Calculations on Pb15CuZr16O48 (space group P1, No. 1) with r2SCAN meta-GGA (remark: the magnetic order is undecided) yield a maximum local magnetic moment of 0.62 Bohr magnetons, a saturation magnetization of 0.01 T and an energy by which FM order is favored over the best competing order of 0.0 meV per magnetic atom.
With r2SCANh, we obtain for Mn2SiO4 (space group Pnma) a maximum local magnetic moment of 4.25 Bohr magnetons, a saturation magnetization of 0.00 T and an energy by which FM order is favored over the best competing order of -28 meV per magnetic atom. In experiments on it, the ordered moment is 5 μB (orthorhombic, for Mn, 4.2 K).
Calculations on VIn3Al8Sb12 (space group P1, No. 1) with r2SCAN+rVV10 yield a maximum local magnetic moment of 2.09 Bohr magnetons, a saturation magnetization of 0.00 T and an energy by which FM order is favored over the best competing order of -4 meV per magnetic atom.
Calculations on TiVCu (space group P4/nmm, No. 129) with r2SCAN meta-GGA yield a maximum local magnetic moment of 1.09 Bohr magnetons, a saturation magnetization of 0.00 T, an abs((N_↑ − N_↓)/(N_↑ + N_↓)) at E_F of 0.00 % and an energy by which FM order is favored over the best competing order of -16 meV per magnetic atom.
Calculations on BaNdCo2O5 (space group Pmmm, No. 47) with r2SCAN meta-GGA (remark: 4f moments left out; the magnetic order is undecided) yield a maximum local magnetic moment of 2.57 Bohr magnetons, a saturation magnetization of 0.09 T, an abs((N_↑ − N_↓)/(N_↑ + N_↓)) at E_F of 12 % and an energy by which FM order is favored over the best competing order of -77 meV per magnetic atom.
With r2SCAN meta-GGA, we obtain for Ce2Zn17 (space group R-3m, No. 166) a maximum local magnetic moment of 0.94 Bohr magnetons, a saturation magnetization of 0.00 T, an abs((N_↑ − N_↓)/(N_↑ + N_↓)) at E_F of 0.00 % and an energy by which FM order is favored over the best competing order of -22 meV per magnetic atom.
Calculations on Hg7Cd24WTe32 (space group P222) with r2SCAN+rVV10 (remark: the magnetic order is undecided) yield a maximum local magnetic moment of 2.26 Bohr magnetons, a saturation magnetization of 0.00 T, an abs((N_↑ − N_↓)/(N_↑ + N_↓)) at E_F of 0.00 % and an energy by which FM order is favored over the best competing order of -1 meV per magnetic atom.
Calculations on Y4PtS2 (space group R-3m, No. 166) with r2SCAN+rVV10 (remark: the magnetic order is undecided) yield a maximum local magnetic moment of 0.17 Bohr magnetons, a saturation magnetization of 0.00 T, an abs((N_↑ − N_↓)/(N_↑ + N_↓)) at E_F of 0.00 % and an energy by which FM order is favored over the best competing order of -1 meV per magnetic atom.
Calculations on Sr16MoSi7O32 (space group P1, No. 1) with r2SCAN0 (remark: the magnetic order is undecided) yield a maximum local magnetic moment of 0.87 Bohr magnetons and a saturation magnetization of 0.03 T.
With r2SCAN+U+rVV10, we obtain for BaGd2NiO5 (space group Immm, No. 71) a maximum local magnetic moment of 6.85 Bohr magnetons, a saturation magnetization of 0.00 T and an energy by which FM order is favored over the best competing order of -23 meV per magnetic atom.
Calculations on Mo3Se3Br (space group R-3, No. 148) with r2SCAN meta-GGA (remark: the magnetic order is undecided) yield a maximum local magnetic moment of 0.16 Bohr magnetons, a saturation magnetization of 0.00 T, an abs((N_↑ − N_↓)/(N_↑ + N_↓)) at E_F of 0.00 % and an energy by which FM order is favored over the best competing order of -1 meV per magnetic atom.
With r2SCAN+rVV10, we obtain for Y7Te2 (space group Pnma, No. 62) (remark: the magnetic order is undecided) a maximum local magnetic moment of 0.31 Bohr magnetons, a saturation magnetization of 0.03 T and an abs((N_↑ − N_↓)/(N_↑ + N_↓)) at E_F of 3 %.
Calculations on ZnFeRhO4 (space group Imma, No. 74) with r2SCAN+U yield a maximum local magnetic moment of 4.00 Bohr magnetons, a saturation magnetization of 0.00 T and an energy by which FM order is favored over the best competing order of -6 meV per magnetic atom.
Calculations on GaV2O4 (space group I41/amd, No. 141) with r2SCAN meta-GGA yield a maximum local magnetic moment of 1.78 Bohr magnetons, a saturation magnetization of 0.00 T, an abs((N_↑ − N_↓)/(N_↑ + N_↓)) at E_F of 0.00 % and an energy by which FM order is favored over the best competing order of -186 meV per magnetic atom.
Calculations on LaYBi (space group P4/nmm) with r2SCAN meta-GGA yield a maximum local magnetic moment of 0.19 Bohr magnetons, a saturation magnetization of 0.02 T and an abs((N_↑ − N_↓)/(N_↑ + N_↓)) at E_F of 42 %.
Calculations on HgCr2S4 (space group Fd-3m, No. 227) with r2SCAN meta-GGA yield a maximum local magnetic moment of 2.80 Bohr magnetons, a saturation magnetization of 0.51 T and an energy by which FM order is favored over the best competing order of 12 meV per magnetic atom. Measurements on HgCr2S4 (Fd-3m) find an ordered moment of 2.7 μB (for Cr, 1.5 K, neutron powder diffraction) and a saturation moment per atom of 0.757 μB (spinel, 4 K).